Computed values

When TaNbAsBi [Pc] is calculated with optB88-vdW, the average volume per atom is 21 A^3/atom.

When lead(II) oxide [P63/mmc, #194] is calculated with DFT-PBEsol, the B0 is 96 GPa. In experiments on PbO (phase not stated), the bulk modulus is 23.1 GPa.

When C4HfNb2Ta [Pmmm, #47] is calculated with r²SCAN+D3(BJ)-ATM, the formation enthalpy is -0.8 eV per atom.

We ran DFT-PBEsol on Ag2AuC6Na3 [C2/m, #12] and found that its electron band mass is 0.31 m0.

We ran DFT-PBEsol on rocksaline MgMoN2 and found that its average volume per atom is 10 A^3/atom. Measurements on it find a volume of 9.68 Å³/atom (298 K, diffraction).

We ran PET-MAD-S 1.6 (machine-learned potential) on Hf2N4TiZr [P-6m2, #187] and found that its B0 is 233 GPa.

We ran DFT-r2SCAN on AuCsO2 [Cmcm, #63] and found that its average volume per atom is 25 A^3/atom.

When 1T-vanadium diselenide (uniaxially strained by +2% along [0001]) is calculated with DFT (LDA) (remark: doubtful), the average volume per atom is 18 A^3/atom.

When BaLi2AgZn [I4mm] is calculated with DFT-PBEsol, the formation enthalpy is -0.1 eV per atom.

When O8PbSiSn2 [C2/m, #12] is calculated with DFT-PBEsol, the B0 is 186 GPa.

We ran DFT-HSE06 on CdNiPbPt [F-43m, #216] and found that its calculated band gap is 0.0 eV.

When MgHfN2 [Pnma] is calculated with DFT-r2SCAN, the calculated direct gap Eg,dir is 2.115 eV.

When Ti4CoAg [P4/mmm] is calculated with DFT-HSE06, the calculated band gap is 0.0 eV.

When CaZn2 [Fd-3m, #227] is calculated with DFT (LDA), the average volume per atom is 18 A^3/atom.

We ran PET-OMAD-S (machine-learned potential) on CaCdCs2P2 [P-4m2, #115] and found that its lowest Γ-point phonon frequency excluding acoustic modes (imaginary reported as negative) is 54.40 1/cm, its average κL at 300 K is 1.263 W m⁻¹ K⁻¹, its κL perpendicular to c at 300 K is 1.534 W m⁻¹ K⁻¹, its lattice thermal conductivity κL along c at 300 K is 0.721 W m⁻¹ K⁻¹ and its isotropic average of the lattice thermal conductivity tensor at 300 K in the absence of isotopic disorder is 1.269 W m⁻¹ K⁻¹.

When Mg2ScPd3 [P4/mmm] is calculated with PET-OMAD-S (machine-learned potential) (remark: without LO-TO splitting), the top zone-centre optical mode is 299 1/cm.

We ran PET-MAD-S 1.6 (machine-learned potential) on Ga5P4Sb [Imm2, #44] and found that its formation enthalpy is -0.4 eV per atom.

When LiNbOsPb [F-43m] is calculated with DFT-r2SCAN (remark: without LO-TO splitting), the top zone-centre optical mode is 374 1/cm.

We ran MACE-MPA-0 (machine-learned potential) on Al3CoGa2Nb3 [P-62m, #189] and found that its polycrystalline shear modulus in the Voigt-Reuss-Hill approximation is 71.94 GPa, its Hill Young's modulus EH is 188.8 GPa, its single-crystal elastic constant C11 is 232.2 GPa, its single-crystal elastic constant C12 is 130.7 GPa, its single-crystal elastic constant C13 is 135.4 GPa and its single-crystal elastic constant C33 is 237.4 GPa.

When AuCuZnZr [F-43m, #216] is calculated with DFT-HSE06, the lowest Γ-point phonon frequency excluding acoustic modes (imaginary reported as negative) is 102.9 1/cm.

We ran DFT-r2SCAN on As2BaCoRh [I-4m2, #119] and found that its formation enthalpy is -0.8 eV per atom.

We ran DFT (LDA) on PdRu3Y4 [P4/mmm, #123] and found that its formation enthalpy is -0.5 eV per atom.

When AlCNbZr [P-3m1, #164] is calculated with DFT-PBEsol, the average volume per atom is 16 A^3/atom.

We ran DFT-r2SCAN on Cu3Au-type Pt3V (uniaxially strained by -1.5% along [001]) (remark: without LO-TO splitting) and found that its top zone-centre optical mode is 193 1/cm.

When aluminum arsenide is calculated with DSH, the calculated direct gap Eg,dir is 3.084 eV. When AlAs (F-43m) is measured, the smallest direct gap is 3.02 eV (300 K).

We ran CHGNet 0.3.0 (machine-learned potential) on CoGeMn2 [F-43m, #216] (uniaxially strained by +0.75% along [001]) and found that its average volume per atom is 12 A^3/atom.

We ran SG4 on BaRh2Sb [R-3m, #166] and found that its average volume per atom is 24 A^3/atom.

When greenockite (cadmium sulfide) (+3% [0001] uniaxial strain, lateral dimensions fixed) is calculated with optB88-vdW, the energy difference ΔE with respect to the unstrained lattice is 5.538 meV/atom and the axial stress under uniaxial loading (tensile positive) is 2.571 GPa.

When gallium niobate [I-4, #82] is calculated with DFT-HSE06, the calculated direct gap Eg,dir is 6.591 eV.

We ran SevenNet-l3i5 (machine-learned potential) on K3AgO2 [Ibam] and found that its lowest Γ-point phonon frequency excluding acoustic modes (imaginary reported as negative) is 41.72 1/cm.

We ran DFT (LDA) on Ga4N3P [P63mc, #186] (remark: doubtful: it includes the strain energy of another functional's geometry) and found that its mixing energy relative to GaN and GaP in the P63mc structure is 160.0 meV/atom.

We ran PBEsol+SOC on BrCl5Fr2Mn2 [Amm2, #38] (remark: not the ground state) and found that its net magnetization is 1.0 μB per atom.